crystal; space group; case; functional; remark; result; lab value
Ag2CoSiTe4; I-4, tetragonal; -; DFT-HSE06; not the ground state; "crystal density 5.669 g/cm^3; avg. NN distance rNN 2.610 Å; a 6.316 Å; c 11.94 Å; average distance from the Co site to its 4 nearest neighbors 2.628 Å"; -
Ni8AgSn3; P-6m2, hexagonal; -; DFT-PBEsol; -; "crystal density 9.750 g/cm^3; avg. NN distance rNN 2.476 Å; a 4.224 Å; c 10.29 Å; average distance from the Sn site to its 11 nearest neighbors 2.640 Å"; -
W2AlC; P63/mmc, hexagonal; -; DFT-r2SCAN; -; "crystal density 12.81 g/cm^3; avg. NN distance rNN 2.286 Å; a 2.985 Å; c 13.66 Å; average distance from the W site to its 3 nearest neighbors 2.122 Å"; -
Ir2Ni2GeSi; P4mm; -; DFT-PBEsol; -; "crystal density 13.24 g/cm^3; avg. NN distance rNN 2.346 Å; a 3.536 Å; c 6.048 Å; average distance from the Ir site to its 13 nearest neighbors 2.770 Å"; -
BeHgSnSe4; I-4, tetragonal; -; DFT-r2SCAN; -; "crystal density 5.830 g/cm^3; avg. NN distance rNN 2.359 Å; a 5.864 Å; c 10.67 Å; average distance from the Sn site to its 4 nearest neighbors 2.557 Å"; -
HfPdFeGa; F-43m, cubic; -; DFT-r2SCAN; not the ground state; "crystal density 11.23 g/cm^3; avg. NN distance rNN 2.701 Å; a 6.238 Å; average distance from the Fe site to its 8 nearest neighbors 2.701 Å"; -
Sr3In2O5Te; P4/mmm, tetragonal; -; DFT-HSE06; -; "crystal density 5.823 g/cm^3; avg. NN distance rNN 2.385 Å; a 4.188 Å; c 11.38 Å; average distance from the In site to its 5 nearest neighbors 2.101 Å"; -
PtPdSb4; Imma, orthorhombic; -; DFT-r2SCAN; -; "crystal density 9.136 g/cm^3; avg. NN distance rNN 2.850 Å; a 9.327 Å; cell parameter along the b axis 13.17 Å; c 9.332 Å"; -
TaW2Se4Te2; P3m1, trigonal; -; r²SCAN+rVV10; -; "crystal density 8.899 g/cm^3; avg. NN distance rNN 2.624 Å; a 3.377 Å; c 21.15 Å; average distance from the Ta site to its 6 nearest neighbors 2.776 Å"; -
HfNb2Si3Ge3; C2; -; DFT-r2SCAN; -; "crystal density 7.787 g/cm^3; avg. NN distance rNN 2.638 Å; a 4.944 Å; cell parameter along the b axis 8.514 Å; c 6.753 Å; angle between the a and c axes of the conventional cell 90.00 degrees"; -
Mn; Fm-3m, cubic; under 10 GPa pressure; DFT-PBEsol; -; "crystal density 9.086 g/cm^3; avg. NN distance rNN 2.422 Å; shortest interatomic distance involving Mn 2.422 Å"; Mn (body-centred cubic) at ambient pressure: density = 7.43 g/cm³
NiSiS; Pca21, orthorhombic; -; DFT-HSE06; -; "crystal density 4.801 g/cm^3; avg. NN distance rNN 2.221 Å; a 5.469 Å; cell parameter along the b axis 5.539 Å; c 5.427 Å; average distance from the Ni site to its 6 nearest neighbors 2.289 Å"; -
SrLi2Pt; Cmcm; -; DFT-r2SCAN; -; "crystal density 5.433 g/cm^3; avg. NN distance rNN 2.754 Å; a 4.227 Å; cell parameter along the b axis 10.78 Å; c 7.958 Å; average distance from the Li site to its 6 nearest neighbors 2.753 Å"; -
AsO2; I41/amd, tetragonal; -; DFT-r2SCAN; -; "crystal density 4.839 g/cm^3; avg. NN distance rNN 1.990 Å; a 3.876 Å; c 9.770 Å; average distance from the As site to its 6 nearest neighbors 1.990 Å"; -
Bi2FeScO6; P4/mmm, tetragonal; -; DFT-r2SCAN; -; "crystal density 8.471 g/cm^3; avg. NN distance rNN 2.073 Å; a 5.478 Å; c 4.016 Å; average distance from the Sc site to its 6 nearest neighbors 2.022 Å"; -
Zn3STe2; Imm2, orthorhombic; -; DFT-PBEsol; -; "crystal density 5.404 g/cm^3; avg. NN distance rNN 2.428 Å; a 4.132 Å; cell parameter along the b axis 12.39 Å; c 5.802 Å; average distance from the Zn site to its 4 nearest neighbors 2.530 Å"; -
Zr3Co2Sn3; P-62m, hexagonal; -; DFT-r2SCAN; -; "crystal density 8.167 g/cm^3; avg. NN distance rNN 2.745 Å; a 7.207 Å; c 3.380 Å; average distance from the Sn site to its 12 nearest neighbors 3.065 Å"; -
Ti3CrSi4; R-3m, rhombohedral; -; DFT-PBEsol; -; "crystal density 4.479 g/cm^3; avg. NN distance rNN 2.468 Å; a 3.957 Å; c 25.26 Å; average distance from the Si site to its 6 nearest neighbors 2.516 Å"; -
Ag2Zn3Ga3; R32, rhombohedral; -; DFT-r2SCAN; -; "crystal density 8.022 g/cm^3; avg. NN distance rNN 2.594 Å; a 7.159 Å; c 8.689 Å; average distance from the Ga site to its 14 nearest neighbors 2.936 Å"; -
In2Ge2S7; C2/m, monoclinic; -; DFT-PBEsol; -; "crystal density 3.798 g/cm^3; avg. NN distance rNN 2.274 Å; c 6.082 Å; avg. 1NN shell distance (S site) 2.223 Å"; -
Mg2Mo3O8; C2/m, monoclinic; -; DFT-r2SCAN; -; "crystal density 5.437 g/cm^3; avg. NN distance rNN 2.008 Å; cell parameter along the b axis 5.640 Å; average distance from the Mo site to its 6 nearest neighbors 2.035 Å"; -
TiO2; P63/mmc, hexagonal; -; DFT-r2SCAN; -; "crystal density 1.815 g/cm^3; avg. NN distance rNN 1.810 Å; a 5.915 Å; c 9.643 Å; average distance from the Ti site to its 4 nearest neighbors 1.810 Å"; TiO2 (phase not stated): density = 4.2 g/cm³ (300 K)
LaFe2Pb; P63/mmc, hexagonal; -; DFT-PBEsol; -; "crystal density 8.897 g/cm^3; avg. NN distance rNN 2.607 Å; a 4.511 Å; c 9.697 Å; average distance from the Pb site to its 6 nearest neighbors 2.611 Å"; -
NaCl; R3m; -; DFT-PBEsol; -; "crystal density 1.656 g/cm^3; avg. NN distance rNN 2.670 Å; a 4.422 Å; c 41.52 Å; average distance from the Na site to its 4 nearest neighbors 2.672 Å"; NaCl (face-centred cubic, Fm-3m): density = 2.16 g/cm³
CaAg5AlGa; Cmcm, orthorhombic; -; DFT-r2SCAN; -; "crystal density 7.639 g/cm^3; avg. NN distance rNN 2.759 Å; a 5.929 Å; cell parameter along the b axis 13.93 Å; c 7.119 Å; avg. 1NN shell distance (Ag site) 3.045 Å"; -
Sc3RuRh2Ga3; P-62m, hexagonal; -; DFT-PBEsol; -; "crystal density 7.458 g/cm^3; avg. NN distance rNN 2.651 Å; a 7.278 Å; c 3.159 Å; average distance from the Rh site to its 9 nearest neighbors 2.719 Å"; -
Zn2Sn4Se5Te; P3m1; -; DFT-PBEsol; -; "crystal density 6.453 g/cm^3; avg. NN distance rNN 2.831 Å; a 4.092 Å; c 20.02 Å; average distance from the Zn site to its 6 nearest neighbors 2.749 Å"; -
rock-salt YSb; -; -; DFT-PBEsol; -; "crystal density 6.115 g/cm^3; avg. NN distance rNN 3.058 Å; a 6.116 Å; average distance from the Y site to its 6 nearest neighbors 3.058 Å"; density = 5.97 g/cm³ (cubic), a = 6.163 Å (rock salt, powder XRD refinement)
Sc2MnIr3; P-3m1, trigonal; -; DFT-r2SCAN; -; "crystal density 12.63 g/cm^3; avg. NN distance rNN 2.701 Å; a 4.478 Å; c 5.462 Å; avg. 1NN shell distance (Ir site) 2.880 Å"; -
CTe2; Pnma; -; r²SCAN+D3(BJ); -; "crystal density 4.254 g/cm^3; avg. NN distance rNN 1.906 Å; cell parameter along the b axis 7.164 Å; c 6.371 Å; avg. 1NN shell distance (Te site) 1.906 Å"; -
Ti4CoNi3; Cm, monoclinic; -; DFT-PBEsol; -; "crystal density 6.751 g/cm^3; avg. NN distance rNN 2.483 Å; average distance from the Ti site to its 12 nearest neighbors 2.719 Å"; -
ZrTiGe2Se2; P4mm, tetragonal; -; DFT-r2SCAN; -; "crystal density 6.716 g/cm^3; avg. NN distance rNN 2.703 Å; a 3.664 Å; c 8.147 Å; average distance from the Ge site to its 8 nearest neighbors 2.700 Å"; -